DFT results

Within HSE06@PBE, rhombohedral AlB2N3 (space group R32) is found to have a calculated smallest direct gap of 2.717 eV. tetragonal ordered ZnS0.6Te0.4 (space group I-4m2) was studied in r2SCAN, where its calculated smallest direct gap equals 1.473 eV. monoclinic BiRbO2 (space group C2/c) was studied in HSE06@PBE, where its calculated smallest direct gap equals 3.206 eV. rhombohedral ZnCaF2I2 (space group R-3m) was studied in PBEsol+D3, where its calculated smallest direct gap equals 3.030 eV. monoclinic ordered Ge0.875Si0.125 (space group C2/m) (under biaxial strain of +1% in the (001) plane) was studied in HSE06@PBE, where its calculated smallest direct gap equals 0.717 eV. Within GW (G₀W₀@PBE), orthorhombic BrF3 (space group Cmc2_1) is found to have a calculated smallest direct gap of 5.407 eV. hexagonal MoWS2Se2 (space group P-6m2) ((0001) plane strained biaxially by -4.5%, remaining dimensions unchanged) was studied in LDA, where its calculated smallest direct gap equals 1.237 eV. Experiment gives MoWS2Se2 (alloy, P63/mmc) an optical gap of 1.74 eV (nanostructure, UV-Vis absorbance). LiGaGe (space group P63mc) (-1% biaxial strain in the (0001) plane) was studied in rSCAN (remark: doubtful: the gap is so narrow that the bands may be crossed or inverted), where its calculated smallest direct gap equals 0.170 eV. Within HSE06, orthorhombic GaCuCl4 (space group Cmmm) (at a pressure of 6 GPa) is found to have a calculated smallest direct gap of 1.873 eV. Within HSE06@PBE, ZrPtS4 (space group P2/m) (+2.25% shear strain between [010] and [001]) is found to have a calculated smallest direct gap of 1.630 eV. Within HSE06@PBE, monoclinic NbTaK6Se16 (space group C2) is found to have a calculated smallest direct gap of 1.815 eV. cubic CdLu2Se4 (space group Fd-3m) was studied in HSE06@PBE, where its calculated smallest direct gap equals 1.477 eV. Ga2TeSe (space group P-6m2) (-1.2% biaxial strain in the (0001) plane) was studied in SCAN, where its calculated smallest direct gap equals 0.612 eV. In experiments on GaTe0.5Se0.5 (alloy, monoclinic, C2/m), the band gap is 1.8 eV (nanostructure, photoluminescence). Within HSEsol, rhombohedral AlAgSSe (space group R3m) is found to have a calculated smallest direct gap of 0.374 eV. Within revPBE+D3(BJ), trigonal GaIn3Te2Se2 (space group P3m1) (under biaxial strain of -0.8% in the (0001) plane) (remark: doubtful: the gap is so narrow that the bands may be crossed or inverted) is found to have a calculated smallest direct gap of 0.140 eV. hexagonal AlCsSiO4 (space group P6_3) was studied in HSE06@PBE, where its calculated smallest direct gap equals 6.388 eV. rutile TiO2 (space group P4_2/mnm) (under biaxial strain of -3% in the (100) plane) was studied in PBE0, where its calculated smallest direct gap equals 4.348 eV. In the lab, unstrained TiO2 (rutile, P42/mnm) shows a smallest direct gap of 3.2 eV. rhombohedral perovskite GaLaO3 was studied in GW (G₀W₀@PBE), where its calculated smallest direct gap equals 4.963 eV. In the lab, GaLaO3 (orthorhombic perovskite, Pnma) shows a band gap of 4.4 eV. Within PBE, NaCl (at a pressure of 2 GPa) is found to have a calculated smallest direct gap of 5.254 eV. Experimentally, NaCl (NaCl structure, Fm-3m) at ambient pressure has a band gap of 8.6 eV. rutile SnO2 (at a pressure of 4 GPa) was studied in rSCAN, where its calculated smallest direct gap equals 1.805 eV. In experiments on SnO2 (P42/mnm) at ambient pressure, the band gap is 3.5 eV (approximate). TiSiN2O (space group Cc) (+2.4% biaxial strain in the (001) plane, other dimensions held) was studied in PBEsol, where its calculated smallest direct gap equals 2.317 eV. Within GLLB-SC, α-NaS (space group P-62m) (+0.8% biaxial strain in the (0001) plane) is found to have a calculated smallest direct gap of 2.965 eV. Ba2Zr6BCl17 (space group I4/m) (at 1.5 GPa) was studied in PBE0@PBE, where its calculated smallest direct gap equals 2.434 eV. monoclinic Cs2Ge2Cl3Br3 (space group Cm) (under biaxial strain of -1.2% in the (001) plane) was studied in PBEsol (remark: doubtful: the gap is so narrow that the bands may be crossed or inverted), where its calculated smallest direct gap equals 0.043 eV. Within RPBE, ReO3-type WO3 is found to have a calculated smallest direct gap of 1.590 eV. As measured, WO3 (P21/c) has a smallest direct gap of 3.5 eV (direct optical gap, photoelectrochemical). monoclinic LuYSi2O7 (space group C2) (under biaxial strain of -0.75% in the (001) plane) was studied in PBE, where its calculated smallest direct gap equals 4.926 eV. Within HSE06@PBE, tetragonal CdPbO2 (space group P4mm) (keeping the PbZnO2 lattice) is found to have a calculated smallest direct gap of 2.561 eV. Within GW (G₀W₀@PBEsol), hexagonal NbLiO2 (space group P6_3/mmc) (-3.6% uniaxial strain parallel to [0001]) is found to have a calculated smallest direct gap of 2.361 eV. GeSiO4 (space group P-421m) (+1.2% biaxial strain in the (100) plane) was studied in PBEsol, where its calculated smallest direct gap equals 2.633 eV. Within PBEsol, monoclinic ordered Sn0.125Si0.875C (space group Cm) (at a pressure of 6 GPa) is found to have a calculated smallest direct gap of 1.528 eV. Within HSE06@PBE, hexagonal Bi2Si3O9 (space group P6_3/m) is found to have a calculated smallest direct gap of 4.826 eV. trigonal Sc2YLaO6 (space group P3m1) was studied in PBEsol, where its calculated smallest direct gap equals 3.600 eV.